DFT results

1. Ti2W2N3 (space group I4/mmm): SOGGA V/N 10.5 Å³ per atom
2. Zn3FeS4 (space group I-42m, tetragonal): MACE-MPA-0 (machine-learned potential) V/N 20.0 Å³ per atom
3. C9H5N (space group P-1, triclinic): HSE06+D3(BJ) V/N 11.2 Å³ per atom; vs measured: volume 11.57 Å³/atom (173 K, diffraction)
4. Hf2TiW3C2 (space group P3m1, trigonal), +1.5% biaxial strain in the (0001) plane: PET-OMat-S (machine-learned potential) V/N 15.3 Å³ per atom
5. Zn2TiO4 (space group P4322, tetragonal): MACE-MPA-0 (machine-learned potential) V/N 11.2 Å³ per atom; vs measured: volume 10.81 Å³/atom (diffraction)
6. Cd7ZnS6Se2 (space group P3m1): r2SCAN V/N 25.5 Å³ per atom
7. Ga5N3As2 (space group C2, monoclinic): r2SCAN V/N 15.2 Å³ per atom
8. ordered ZnSe0.2Te0.8 (space group I-4, tetragonal): SevenNet-0 (machine-learned potential) V/N 28.3 Å³ per atom
9. double perovskite LiLa2NbO6, +2.4% biaxial strain in the (001) plane: r2SCAN V/N 13.2 Å³ per atom
10. Cs2SnCl4I2 (space group I4/mmm, tetragonal): revTPSS V/N 38.0 Å³ per atom
11. C10H6Tl2F4N4 (space group C2/m, monoclinic): r2SCAN+D3(BJ) V/N 12.2 Å³ per atom
12. Pb4MgSe2Te3 (space group I4mm, tetragonal): PBEsol V/N 30.1 Å³ per atom
13. Ta3VCo2 (space group Fmm2, orthorhombic): HSE06 V/N 14.5 Å³ per atom
14. BaVS3 (space group Pm-3m, cubic): r2SCAN V/N 21.4 Å³ per atom; vs measured: BaVS3 (P63/mmc): volume 22.06 Å³/atom (diffraction)
15. K2NbCl2Br4 (space group C2/m, monoclinic), at 1.5 GPa: PBEsol V/N 26.9 Å³ per atom
16. C3H5NTe2 (space group P-1, triclinic): HSE06+D3 V/N 15.7 Å³ per atom
17. Ba3In2O6 (space group I4/mmm): PBEsol V/N 17.1 Å³ per atom; vs measured: volume 17.29 Å³/atom (diffraction)
18. BaCu2Ga5 (space group Immm, orthorhombic): HSE06 V/N 19.1 Å³ per atom
19. Pt5CuP (space group P4/mmm), +1.5% biaxial strain in the (001) plane: PBEsol V/N 14.8 Å³ per atom
20. NaTiSe4 (space group P21/c, monoclinic), +3% biaxial strain in the (010) plane: r2SCAN+D3(BJ) V/N 24.6 Å³ per atom; vs measured: unstrained NaTiSe4 (P21/c): volume 23.86 Å³/atom (diffraction)
21. CuPt-ordered InAs0.5Sb0.5: SevenNet-0 (machine-learned potential) V/N 33.0 Å³ per atom
22. Ti8Fe3Ag (space group P4/mmm, tetragonal): PET-OMat-S (machine-learned potential) V/N 15.0 Å³ per atom
23. CsBe4As3 (space group P4/mmm): PET-OMAD-S (machine-learned potential) V/N 18.1 Å³ per atom
24. Mg3NbAu4 (space group P4/mmm, tetragonal), +1% biaxial strain in the (001) plane: PET-OMat-S (machine-learned potential) V/N 17.9 Å³ per atom